| crystal | symmetry | system | experimental value | theory | remark | result |
|---|---|---|---|---|---|---|
| MgYScCo2 | I-4m2 | - | - | r²SCAN | - | density of states N(E) averaged over approximately E_F ± 0.2 eV 0.548 states/eV per atom |
| CaGe | Cmcm | -3% biaxial strain in the (001) plane | CaGe (Cmcm): a = 4.57, b = 10.832, c = 3.998 Å (single crystal, 200 K, single-crystal X-ray diffraction, on the paper's own axes) | r²SCAN | - | a-axis lattice constant 4.419 Å; cell length b 10.45 Å; lattice parameter c 4.076 Å; crystal density 3.977 g/cm^3; ⟨d_NN⟩ 2.796 Å; d_min(Ge–first shell) 2.583 Å |
| La₃LuO₆ (lanthanum lutetium oxide) | P3m1 | +3.6% strain along [0001], no Poisson relaxation | - | PBEsol | - | lowest zone-centre optic mode frequency (negative when imaginary) 49.08 cm⁻¹; average high-frequency dielectric constant 4.782; zero-frequency electronic refractive index (directional average) 2.187; birefringence (n_e − n_o) -0.040 |
| La₃As₂Sb | P-3m1 | - | - | optB88-vdW | - | lowest zone-centre optic mode frequency (negative when imaginary) 76.79 cm⁻¹ |
| YScIn₂N₄ (yttrium scandium indium nitride) | P2/m | +2.4% (001) biaxial strain, out-of-plane dimension fixed | - | r²SCAN0 | - | calculated VBM–CBM gap 3.4 eV |
| SO₂Cl₂ | Fdd2 | pressure: 4 GPa | - | revTPSS | - | calculated VBM–CBM gap 4.2 eV |
| intermetallic Ti₃MoIn₂ | P4/mmm | - | - | PET-MAD-S 1.6 (machine-learned potential) | - | lowest zone-centre optic mode frequency (negative when imaginary) 72.56 cm⁻¹ |
| intermetallic TaFeIrZn | F-43m | - | - | r²SCAN+rVV10 | - | V/N 14 Å3/atom |
| Ga₅N₃PAs | Imm2 | - | - | HSE06 | doubtful | calculated smallest direct gap 0.389 eV |
| SrZn2F6 | P-31m | - | - | HSE06+BSE | - | binding energy of the first direct exciton 1.750 eV; spectral position of the lowest-energy bright exciton 5.961 eV; n_BSE(589 nm) 1.522 |
| Ti₃ZnB₄ (titanium zinc boride) | Pmmm | - | - | PET-OMAD-S (machine-learned potential) | - | V/N 10 Å3/atom |
| Mn₄BC | I422 | - | - | HISS | - | lowest zone-centre optic mode frequency (negative when imaginary) -503.8 cm⁻¹ |
| rock-salt WC | - | - | - | optB88-vdW | without LO-TO splitting | top zone-centre optical mode 387 cm⁻¹ |
| K₂PtSe₂ (potassium platinum selenide) | Immm | strained +2.25% in shear between [100] and [010] | - | PBEsol | - | calculated smallest direct gap 1.510 eV |
| SrCaNBr | P63mc | on the lattice of SrCaNI | - | G0W0+BSE | - | binding energy of the first direct exciton 0.437 eV |
| Y3Ag2In | P4/mmm | - | - | r²SCAN+SOC | - | density of states N(E) averaged over approximately E_F ± 0.2 eV 0.662 states/eV per atom |